Computed values

* tetragonal W<sub>4</sub>Ni (space group I4/m), -3% biaxial (001) strain at constant perpendicular cell length: PBEsol computed band gap 0.0 eV
* orthorhombic Sc<sub>4</sub>Te<sub>3</sub>Se (space group Cmmm): r2SCAN density of states within about 0.2 eV of the Fermi level 0.626 states/eV per atom
* tetragonal MgGa<sub>2</sub>Se<sub>4</sub> (space group P-42m): TPSSh computed smallest direct gap 2.064 eV; vs expt.: MgGa2Se4 (defect chalcopyrite-like, tetragonal, I-4): band gap 2.96 eV (powder, 300 K, UV-Vis-NIR diffuse reflectance)
* monoclinic Cd<sub>2</sub>Ga<sub>2</sub>Sn<sub>3</sub> (space group C2/c), P-1 configuration, 75% heteroatomic pairs: HSE12 density of states within about 0.4 eV of the Fermi level 0.369 states/eV per atom
* triclinic C<sub>10</sub>H<sub>6</sub>Cl<sub>2</sub>AgI<sub>4</sub>N<sub>2</sub> (space group P-1): vdW-DF-C09 density of states within about 0.4 eV of the Fermi level 0.118 states/eV per atom
* NaAuSe (space group Cmcm): PBEsol (remark: doubtful: it relaxed to a cell whose proportions differ from the given one's by over 8%) electron effective mass 0.33 electron masses
* monoclinic Ta<sub>5</sub>S<sub>8</sub> (space group C2/m), external pressure of 3 GPa: LDA density of states within about 0.4 eV of the Fermi level 0.355 states/eV per atom
* hexagonal YIr<sub>2</sub>Zn<sub>3</sub> (space group P6/mmm): r2SCAN+rVV10 density of states within about 0.2 eV of the Fermi level 0.856 states/eV per atom
* monoclinic Ca<sub>2</sub>Pt<sub>2</sub>In (space group C2/c): r2SCAN computed band gap 0.0 eV
* tetragonal Sr<sub>2</sub>TiO<sub>3</sub>F<sub>2</sub> (space group P4/nmm): PBEsol0 computed band gap 4.6 eV; vs expt.: band gap 3.36 eV (powder, 295 K, diffuse reflectance)
* cubic MgSiCo<sub>2</sub> (space group Fm-3m): PET-OMat-S (machine-learned potential) longitudinal speed of sound in a polycrystal 6.691 km/s, transverse speed of sound in a polycrystal 3.674 km/s, elastic Debye temperature 538.8 K
* monoclinic AgCuAl<sub>4</sub> (space group C2/m): PET-OMat-S (machine-learned potential) bulk modulus 85 GPa
* CsLaSTe (space group R3m), -2.4% biaxial strain in the (0001) plane: PBEsol energy relative to the unstrained cell 8.833 meV/atom, mean in-plane stress, positive in tension -1.569 GPa
* tetragonal Mg<sub>2</sub>SSe (space group I-42d): HSE06+BSE refractive index at 589 nm with excitons 2.303
* orthorhombic InGa<sub>3</sub>PBi<sub>3</sub> (space group Pmm2): PBEsol density of states within about 0.2 eV of the Fermi level 0.137 states/eV per atom
* rhombohedral Al<sub>6</sub>N<sub>5</sub>P (space group R3): r2SCAN elastic constant C13 87.08 GPa, elastic constant C33 323.9 GPa, elastic constant C44 92.83 GPa, Poisson's ratio (Hill average) 0.252, Vickers hardness (empirical estimate) 15.83 GPa, longitudinal speed of sound in a polycrystal 10.09 km/s
* monoclinic In<sub>4</sub>AlN<sub>3</sub>Sb<sub>2</sub> (space group Cm): r2SCAN volume 21 Å³ per atom
* rhombohedral WCl<sub>6</sub> (space group R-3), external pressure of 3 GPa: HSE06+D3 (remark: doubtful) electron effective mass 0.94 electron masses
* monoclinic S (space group C2/m), external pressure of 2 GPa: GW (G₀W₀@HSE06) computed smallest direct gap 2.034 eV
* tetragonal NpFe<sub>2</sub>Si<sub>2</sub> (space group I4/mmm), +4.5% biaxial (001) strain at constant perpendicular cell length: LDA (VWN) magnetic moment 0.0 μB per atom
* CZGeS (space group Ama2): PET-MAD-S 1.6 (machine-learned potential) bulk modulus 75 GPa
* naquite (FeSi), [110] axis strained uniaxially by +3%: M06-SX computed smallest direct gap 2.080 eV; vs expt.: unstrained FeSi (cubic FeSi (B20), P213): smallest direct gap 0.07 eV (single crystal, 7 K, spectroscopic ellipsometry)
* Pb6S3SeTe2 (space group Cm): PBEsol computed band gap 0.7 eV
* monoclinic K<sub>2</sub>Al<sub>2</sub>Se<sub>3</sub>S (space group Pm): HSE06 computed smallest direct gap 4.000 eV, median energy of the optical transitions 7.393 eV
* trigonal AlGaN<sub>2</sub> (space group P3m1), [0001] axis strained uniaxially by -1.2%: MACE-MPA-0+D3(BJ) (machine-learned potential) volume 11 Å³ per atom
* L12 PdCu<sub>3</sub>, [110] axis strained uniaxially by -0.75%: WC (remark: doubtful: the k-mesh, or the interpolation on it, may be too coarse) density of states within about 0.2 eV of the Fermi level 0.370 states/eV per atom, mean Fermi velocity 7.018 10⁵ m/s
* trigonal VPt<sub>3</sub>Se<sub>6</sub>Te<sub>2</sub> (space group P3m1), [11-20] axis strained uniaxially by -1%: r2SCAN+D3(BJ) (remark: doubtful: the cells may differ in a second way, such as a distortion that only some of them made, so their differences needn't come from the stated change) density of states within about 0.4 eV of the Fermi level 0.338 states/eV per atom
* monoclinic AgAuGeO<sub>2</sub> (space group C2/c): mBJ (remark: doubtful) hole mass (harmonic mean over directions) 0.552 m_e
* monoclinic Tl<sub>2</sub>SnF<sub>2</sub>Cl<sub>4</sub> (space group C2/m), (001) in-plane biaxial strain of +2%: RS-DDH computed smallest direct gap 5.483 eV
* Fe-Ir-Pt compound FeIrPt6 (space group I4/mmm, tetragonal): PBEsol lowest optical phonon at the zone centre (negative if imaginary) 85.79 cm⁻¹
* trigonal Ba<sub>2</sub>NiAg<sub>3</sub>Si<sub>2</sub> (space group P3m1): MACE-MPA-0 (machine-learned potential) lowest optical phonon at the zone centre (negative if imaginary) 36.78 cm⁻¹
* monoclinic Y<sub>3</sub>ScGeBiTe<sub>2</sub> (space group Pm): PET-OMat-S (machine-learned potential) volume 28 Å³ per atom